{"formula": "Li4Ag5CuCd4In10S24", "sg": "#1", "xc": "DD-r²SCANH with spin-orbit coupling", "DD-r²SCANH direct–fundamental gap difference E_g,dir − E_g [eV]": 0.00}
{"formula": "Ba3(O2)4", "sg": "#69", "xc": "r2SCAN", "magnetic moment per atom [μB per atom]": 0.00}
{"formula": "intermetallic MgTiPt2", "sg": "#59", "xc": "r2SCAN", "theoretical band-gap energy [eV]": 0.00}
{"formula": "(10-11)-oriented Ga2GeSiTe2 surface", "sg": "#160", "xc": "r²SCAN+rVV10", "E_surf [J m-2]": 0.69}
{"formula": "Sr2BeTiO5 (strontium beryllium titanium oxide)", "sg": "#74", "case": "ion: Cu, by: interstitial, directions: 1", "xc": "r²SCAN (on a learned potential's structures, which DFT didn't relax again where its forces were small, with any size correction from that potential's own relaxations)", "interstitial Cu migration barrier along the lowest-energy path [eV]": 0.9}
{"formula": "Zr30Ag5In12Ga", "sg": "I422", "xc": "r2SCAN", "formation enthalpy [eV atom⁻¹]": -0.28}
{"formula": "Ti6Ni17Ge4Si3", "sg": "#139", "case": "neutral vacant Ni site, nickel-rich environment", "xc": "r2SCAN", "defect formation enthalpy ΔH_f [eV]": 0.70}
{"formula": "HoPd2Ge", "sg": "Pnma", "case": "(210) surface", "xc": "r2SCAN", "E_surf [J m-2]": 1.40}
{"formula": "YRh3", "sg": "R-3m", "case": "(11-26) surface", "xc": "r2SCAN", "E_surf [J m-2]": 1.98}
{"formula": "silver aluminate", "sg": "#194", "xc": "r2SCAN", "magnetic moment per atom [μB per atom]": 0.00}
{"formula": "lanthanum monogermanide", "sg": "#63", "xc": "r2SCAN", "ρ [g cm⁻³]": 6.50, "cohesive energy of the solid [eV atom⁻¹]": 4.84, "DOS(E_F) [per eV per atom]": 0.559}
{"formula": "MgCd2Zn2Se5 (magnesium cadmium zinc selenide)", "sg": "#119", "xc": "r²SCAN+rVV10", "B_0 [GPa]": 58}
{"formula": "protactinium pentachloride", "sg": "#15", "case": "Pa-site W", "xc": "the study of a defect in HSE06 (on r²SCAN+rVV10's structures)", "HSE06 defect acceptor level above the VBM [eV]": 3.12, "deepest defect transition level measured from the nearer of the VBM and CBM (HSE06) [eV]": 1.87, "E_C − E_D of the dopant (HSE06) [eV]": 1.96}
{"formula": "GaAl3Te5 (gallium aluminum telluride)", "sg": "#155", "xc": "r²SCAN+rVV10", "atomic volume [Å^3/atom]": 30.9}
{"formula": "Sr3GaN3", "sg": "P63/m", "xc": "r2SCAN", "formation enthalpy [eV atom⁻¹]": -0.80}
{"formula": "Cs2Ca6Au2PbSb3", "sg": "#99", "case": "element: Cs", "xc": "r²SCAN+rVV10, harmonic", "lowest zone-center optical phonon frequency from r2SCAN (imaginary modes shown as negative) [cm-1]": 25, "r2SCAN frequency of the highest-lying Γ phonon before the LO-TO correction [cm-1]": 213, "minimum r2SCAN phonon frequency at cell-doubling zone-boundary points (negative if imaginary) [cm-1]": 9, "r2SCAN most negative phonon frequency (0 if no imaginary modes) [cm-1]": 0, "r²SCAN maximum phonon frequency ω_max [cm-1]": 229, "average phonon frequency (r2SCAN) [cm-1]": 105}
{"formula": "HgZn6O7 (mercury zinc oxide)", "sg": "#5", "xc": "r²SCAN+rVV10", "theoretical E_g^dir [eV]": 1.04}
{"formula": "(010)-oriented CaTaSbO6 surface", "sg": "#33", "xc": "r2SCAN", "E_surf [J m-2]": 1.16}
{"formula": "ZrTa2PbC2", "sg": "P-3m1", "xc": "r2SCAN", "ρ [g cm⁻³]": 11.72, "energy relative to competing phases [meV per atom]": 81, "cohesive energy of the solid [eV atom⁻¹]": 7.22, "DOS(E_F) [per eV per atom]": 0.44}
{"formula": "Na7CuCl8 (sodium copper chloride)", "sg": "#225", "xc": "HSE06", "theoretical band-gap energy [eV]": 3.96}
{"formula": "Ni9Al6Si10", "sg": "R3m", "xc": "r2SCAN", "B_0 [GPa]": 163}
{"formula": "lithium gallate", "sg": "#141", "xc": "HSE06", "atomic volume [Å^3/atom]": 8.6, "measured": "LiGaO2 (Pna21): volume = 10.75 Å³/atom (diffraction)"}
{"formula": "defect chalcopyrite HgAl2Te4", "case": "Ag in an interstitial position", "xc": "r²SCAN+rVV10", "volume occupied by a single inserted Ag atom [Å³]": 33.2, "M_tot(host cell + one Ag atom) − M_tot(host cell) [Bohr magnetons]": 0.00}
{"formula": "Ga12SbAs2P9", "sg": "P31m", "xc": "r²SCAN+rVV10", "atomic volume [Å^3/atom]": 21.1}